Computed values

cubic PbCsF₃ (#221) | DFT (LDA) | calculated minimum vertical band gap: 2.653 eV
zinc-blende CdS, +1.5% [001] uniaxial strain | B3LYP | calculated minimum vertical band gap: 2.350 eV; vs expt.: unstrained CdS (sphalerite, F-43m): band gap 2.42 eV (298 K)
HfSiO4 (F-43m) | PBE0@PBE | calculated minimum vertical band gap: 7.147 eV
Cd₃S₂Se (#156), under biaxial strain of +0.75% in the (0001) plane | DFT (LDA) | calculated minimum vertical band gap: 0.429 eV
CaNaAsO₄ (#62) | DFT-PBEsol | calculated minimum vertical band gap: 3.587 eV
InLuO₃ (#62) | HSE03 | calculated minimum vertical band gap: 3.724 eV
Ga₅InAs₆ (#25), strained +2.25% in shear between [001] and [100] | DFT (LDA) (remark: doubtful: the gap is so narrow that the bands may be crossed or inverted) | calculated minimum vertical band gap: 0.093 eV
Hf₃Ge₃Si₆N₁₆ (#1) | HSE06@PBE | calculated minimum vertical band gap: 4.338 eV
ordered W₀.₇₅Mo₀.₂₅S₂ (#187), under biaxial strain of -3% in the (0001) plane | DFT-PBE | calculated minimum vertical band gap: 1.883 eV; vs expt.: W0.75Mo0.25S2 (alloy, P63/mmc): band gap 2.27 eV (1 layer, 300 K, scanning tunnelling spectroscopy)
WN₂ (#227) | DFT-PBEsol | calculated minimum vertical band gap: 0.678 eV
LaSiGeTaO₈ (#119) | SCAN | calculated minimum vertical band gap: 3.498 eV
ZrTi3O8 (C222), +2.4% shear strain between [100] and [010] | DFT-HSE06 (remark: doubtful: the cells may differ in a second way, such as a distortion that only some of them made, so their differences needn't come from the stated change) | calculated minimum vertical band gap: 3.782 eV
ordered MoS₁.₅Se₀.₅ (#44), (001)-plane biaxial strain: +3%, cell clamped out of plane | GFN1-xTB (tight binding) (remark: doubtful: it relaxed to a cell whose proportions differ from the given one's by over 8%) | calculated minimum vertical band gap: 0.727 eV
cubic pyrochlore Ta₂Ca₂O₇, (111)-plane biaxial strain: +1.5%, cell clamped out of plane | HSE06@PBE | calculated minimum vertical band gap: 4.288 eV
ordered LiTa₀.₅Nb₀.₅O₃ (#146), +4.5% [1-100] uniaxial strain | r2SCAN+rVV10 | calculated minimum vertical band gap: 3.769 eV
ordered SnS₁.₅Se₀.₅ (#26), uniaxially strained by +2.4% along [010], zero transverse strain | HSE06@PBE | calculated minimum vertical band gap: 1.608 eV